Simulation summary

- KAgScCl5 (C2/c): HSE calculated band gap 4.22 eV
- tetragonal CdNa2Se4Sn (No. 82): HSE calculated band gap 2.25 eV
- rhombohedral BaCuIr2 (No. 160): r²SCAN calculated band gap 0.00 eV
- orthorhombic Ba2BiO9ScTi2 (No. 65): HSE calculated band gap 3.48 eV
- monoclinic C8H6N2O (No. 14): r2SCAN+rVV10 calculated band gap 2.64 eV
- trigonal BaFeO6Pu (No. 163): HSE calculated band gap 2.72 eV
- orthorhombic Ga4Sr3 (No. 63): r²SCAN calculated band gap 0.00 eV
- cubic AlIn3P4 (No. 215): HSE calculated band gap 2.01 eV; vs experiment: AlIn3P4 (alloy, P63mc): band gap 2.05 eV (nanostructure, 300 K, cathodoluminescence)
- YCl2F (Immm): HSE calculated band gap 5.69 eV
- SrCaAsCl (R3m): HSE calculated band gap 2.05 eV
- orthorhombic AgO2Rb (No. 63): HSE calculated band gap 2.75 eV
- monoclinic Al(OH)2At·2H2O (No. 15): HSE calculated band gap 4.57 eV
- orthorhombic AgCs3Si4 (No. 59): HSE calculated band gap 1.67 eV
- triclinic CoF4O2 (No. 2): HSE calculated band gap 0.14 eV
- monoclinic CeKNaSe3 (No. 11): HSE calculated band gap 1.72 eV
- monoclinic CrCu2Na2Te4 (No. 12): HSE calculated band gap 0.00 eV